Cs2F6Hf (P-3, trigonal) was studied in GGA-PBEsol, where its unit cell dimension a equals 6.318 Å and its c-axis length equals 4.976 Å.
Si substituting for Ga (site 1 of 4) in delta-GaSe (P63mc) (12.5% Si) was studied in rev-vdW-DF2, where its unit cell dimension a equals 3.819 Å, its c-axis length equals 31.65 Å, its mean dopant–neighbour distance over the 4 closest atoms equals 2.419 Å and its ΔV_atom/V_atom equals 0.090 %.
Ta2NbSi9C12 (P31m) was studied in GGA-PBE, where its cell volume per atom equals 11.5 Å^3/atom.
Within GGA-PBEsol, ordered Mg0.6Zn0.4O (I4/mmm, tetragonal) is found to have a formation energy from the elements of -2.21 eV/atom.
The (100) surface of Ru2Sb2TeS (P21) (11.9 Å film) was studied in PET-MAD-S 1.6 (machine-learned potential), where its specific surface energy equals 1.05 J m⁻².
A neutral V_O center (site 4 of 4) in MgO3Zn2 (Pmm2, orthorhombic) (24-atom cell, from the pure elements) was studied in GGA-PBE (remark: doubtful: it includes the strain energy of another functional's geometry), where its E_form equals 4.44 eV.
Within GGA-PBEsol, a neutral v_V center in N3NbTaV (P3m1, trigonal) (24-atom cell) is found to have a mean outward relaxation of the nearest neighbours around the defect of 0.109 Å and a maximum host-atom displacement Δr_max of 0.116 Å.
Within GGA-PBE, ordered AlAs0.25P0.75 (Pm-3m, cubic) is found to have a cell volume per atom of 16.9 Å^3/atom.
Within r²SCAN, the (111) surface plane of fluorite-type CoSi2 (Fm-3m, cubic) (15.3 Å film) is found to have a workfunction of 5.25 eV. As measured, CoSi2 (Fm-3m) has a work function of 4.77 eV (photoemission in ultrahigh vacuum).
The (010) surface plane of PdPtSi2 (P2_1/m, monoclinic) (5.4 Å film) was studied in PET-OMat-S (machine-learned potential), where its specific surface energy equals 1.29 J m⁻².
CSi2 (Imma, orthorhombic) was studied in non-SCC DFTB (tight binding) (remark: doubtful: it relaxed to a cell whose proportions differ from the given one's by over 8%), where its cell volume per atom equals 15.4 Å^3/atom.
Within SevenNet-0+D3(BJ) (machine-learned potential), a neutral V_Ga center in ordered In0.5Ga0.5S0.5Se0.5 (P-3m1, trigonal) (32-atom cell, from the pure elements) is found to have an E_form of 1.64 eV.